First-principles data

- NaCl-type CeS: SevenNet-l3i5 (machine-learned potential) (remark: without LO-TO splitting) top optical phonon 241 cm-1
- B2 CoAl (No. 221), P = 6 GPa: PBE density of states within about 0.2 eV of the Fermi level 0.405 states/eV per atom, mean Fermi velocity 2.916 10⁵ m/s
- GaN, under uniaxial strain of +2% in the [1-100] direction: PBE energy relative to the unstrained cell 3.931 meV/atom, uniaxial stress, positive in tension 5.472 GPa
- SiGe (No. 187): PBEsol shear modulus (Hill average) 55.29 GPa, Young's modulus (Hill average) 135.4 GPa, elastic constant C11 165.9 GPa, elastic constant C12 46.60 GPa, elastic constant C13 30.83 GPa
- rutile SnO2: r2SCAN mean electron mass 0.22 m_e; vs measured: electron mass = 0.3 m_e (density-of-states)
- CsRbVF6 (No. 63): PBE+U lattice constant a 6.163 Å, lattice constant b 15.09 Å, lattice constant c 7.233 Å
- Cd2Mg2ZnTe5 (No. 160): SevenNet-0 (machine-learned potential) bulk modulus 37 GPa
- In3AlO6 (No. 146): PBEsol calculated band gap 1.5 eV
- T1-phase NaNbO3 (No. 63): HSE06@PBE calculated smallest direct gap 3.643 eV; vs measured: NaNbO3 (Pbcm): smallest direct gap = 4.45 eV (295 K, spectroscopic ellipsometry)
- WMoN2 (No. 164): PET-OMat-S (machine-learned potential) energy of formation -0.4 eV/atom
- Cu: LDA density of states within about 0.2 eV of the Fermi level 0.288 states/eV per atom, mean Fermi velocity 11.11 10⁵ m/s, shear modulus (Hill average) 65.54 GPa, Young's modulus (Hill average) 176.7 GPa, elastic constant C11 238.9 GPa, elastic constant C12 171.6 GPa; vs measured: shear modulus = 46 GPa (fcc), Young's modulus = 125 GPa (fcc), C11 = 168.4 GPa (single crystal, 300 K, adiabatic), C12 = 121 GPa (fcc, single crystal)
- wurtzite AlSb, (11-20)-plane biaxial strain: -0.5%: PBEsol (remark: without LO-TO splitting) top optical phonon 322 cm-1; vs measured: unstrained AlSb (F-43m): highest zone-centre phonon = 319 cm⁻¹ (infrared reststrahlen reflectivity)
- CaH2 (No. 136), P = 16 GPa: HSE06@PBE calculated band gap 2.6 eV
- Ru (No. 225): PET-OMAD-S (machine-learned potential) shear modulus (Hill average) 204.7 GPa, Young's modulus (Hill average) 508.0 GPa, elastic constant C11 545.4 GPa, elastic constant C12 217.6 GPa, elastic constant C44 237.5 GPa, Poisson's ratio (Hill average) 0.241; vs measured: Ru (P63/mmc): shear modulus = 190.9 GPa (single crystal, 295 K), Young's modulus = 414 GPa (static); Ru (hcp, P63/mmc): Poisson's ratio = 0.25
- WMoS4, free-standing 2D crystal, lattice fixed to that of WMoSe4: HSE06 calculated smallest direct gap 1.870 eV
- Sr2CoAlO5 (No. 46): r2SCAN largest spin moment on one atom 2.870 μB
- ScGaO3 (No. 12): RPBE (remark: doubtful: it includes the strain energy of another functional's geometry) energy of formation -2.6 eV/atom
- MoReC2Se2 (P2/m): LDA lattice constant a 5.162 Å, lattice constant b 3.061 Å, lattice constant c 5.868 Å, density 8.594 g/cm³, mean distance to the nearest neighbour 2.163 Å, β of the conventional cell 104.7 °
- α-quartz SiO2 (P3121): r2SCAN energy of formation -3.1 eV/atom; vs measured: formation enthalpy = -910.7 kJ/mol (c II, 298.15 K, crystalline form stable below 848 K)
- PtCu4 (R-3m): r2SCAN density of states within about 0.2 eV of the Fermi level 0.322 states/eV per atom
- Li2SbNbO6 (R-3): LDA volume 10 Å³/atom
- AgTiS2 (No. 160): SevenNet-l3i5 (machine-learned potential) volume 18 Å³/atom
- BaTl2 (No. 194), (0001) plane strained biaxially by +1.5%, remaining dimensions unchanged: PBE (remark: doubtful) density of states within about 0.2 eV of the Fermi level 0.194 states/eV per atom
- Cd2BeS3 (No. 156): PBEsol static permittivity 10